compound; space group; system; expt.; method; remark; result
rhombohedral ordered Mg0.625Zn0.375O; R3m; -0.75% isotropic strain within the (0001) plane; -; rigid-ion Morse (force field); -; volume 9.2 Å³/atom
L21 Ru2FeSn; -; -; volume 14.91 Å³/atom (diffraction); r²SCAN; -; volume 14.8 Å³/atom
cubic SrHfO3; -; -; -; GGA-PBEsol; -; volume 13.8 Å³/atom
tetragonal Cr3SnP; P-421m; -; -; LDA; doubtful; magnetic moment 0.18 μB/atom